First-principles data

* zinc-blende GeC (F-43m): GGA-PBE volume 12.2 Å³ per atom
* CoB4 (Pnnm): SevenNet-0 (machine-learned potential) formation energy -0.18 eV per atom
* Bi2SeTe2 (R3m), sheet, 3 layers: rev-vdW-DF2 (remark: doubtful) electron affinity 5.64 eV
* In2SbI, sheet: GGA-PBEsol (remark: doubtful) electron affinity 3.82 eV
* 3R-GaSe, sheet, 2L: vdW-DF-cx ionization energy 5.39 eV; vs experimental value: GaSe (P-6m2): ionisation energy 5.4 eV (ultraviolet photoemission in ultrahigh vacuum)
* Si3Ge2Sn (P3m1), neutral V_Si (next to 3 Si and 1 Sn), 24-atom supercell, elemental reference states: PET-MAD-S 1.6 (machine-learned potential) formation energy 1.75 eV
* 4H-SnS2, sheet, 2L: PBE+D3 calculated smallest direct gap 1.704 eV; vs experimental value: bulk SnS2 (P-3m1): smallest direct gap 2.88 eV (optical measurement)
* TaW (Pm-3m), (110) surface, 11.5 Å film: WC density of states within about 0.2 eV of the Fermi level 0.796 states/eV per atom